Simulation summary

[DFT (PBEsol)] Nb4Ni3 [#191], constrained to the Nb4Au3 lattice: elastic constant C33 = 225.4 GPa, elastic constant C44 = 51.48 GPa, Poisson's ratio (Hill average) = 0.189, longitudinal speed of sound in a polycrystal = 4.662 km/s, transverse speed of sound in a polycrystal = 2.888 km/s, elastic Debye temperature = 365.6 K
[DFT (PBEsol)] wurtzite mercury(II) selenide: shear modulus (Hill average) = 13.86 GPa, Young's modulus (Hill average) = 38.28 GPa, elastic constant C11 = 74.09 GPa, elastic constant C12 = 48.51 GPa, elastic constant C13 = 38.27 GPa, elastic constant C33 = 82.44 GPa [experiment: HgSe (F-43m): shear modulus = 14.8 GPa (isotropic average of measured elastic constants)]
[PET-OMat-S (machine-learned potential)] Al4GaNP4 [#44], +2% strain applied along the [001] axis: volume = 19 Å³ per atom
[DFT (PBEsol)] CaLaAuSSe2 [Cmcm], at 4 GPa: calculated band gap = 1.2 eV
[DFT (PBEsol)] Cs2PtIClBr2 [Pm]: volume = 41 Å³ per atom
[PBE0] C8H6O2 [P21/c]: calculated band gap = 4.4 eV
[hybrid DFT (HSE06)] BaCuZn2 [#63]: calculated band gap = 0.0 eV
[GLLB-SC] CsO2Cl [#63], biaxially strained by +3% in the (100) plane, cell otherwise fixed (remark: doubtful: the differences between the cells may be largely numerical noise or rounding): hole mass (harmonic mean over directions) = 2.907 m_e
[r²SCAN+rVV10] TiCl2 [Fmm2], +0.5% biaxial strain in the (010) plane: volume = 19 Å³ per atom
[mBEEF] dimorphite (tetraarsenic trisulfide), +0.5% (001) biaxial strain: calculated smallest direct gap = 2.569 eV
[PET-OMAD-S+D3(BJ) (machine-learned potential)] SrRu2O6 [P-31m], +0.75% biaxial strain in the (11-20) plane: volume = 13 Å³ per atom
[DFT (PBEsol)] V2CTe [#194]: bulk modulus = 163 GPa
[PET-OMat-S (machine-learned potential)] Pb3In2Zn2P4 [#164] (remark: without LO-TO splitting): top optical phonon = 241 cm⁻¹
[DFT (r2SCAN)] CsNaMgPb [#40], -1.5% strain applied along the [001] axis: volume = 41 Å³ per atom
[DFT (PBEsol)] elemental ruthenium, -1.6% (0001) biaxial strain: density of states within about 0.2 eV of the Fermi level = 0.745 states/eV per atom, mean Fermi velocity = 7.303 10⁵ m/s, mean in-plane stress, positive in tension = -12.73 GPa
[DFT (PBEsol)] Rb4MoS4 [#215] (remark: doubtful: the gap is so narrow that the bands may be inverted): mean electron mass = 0.92 electron masses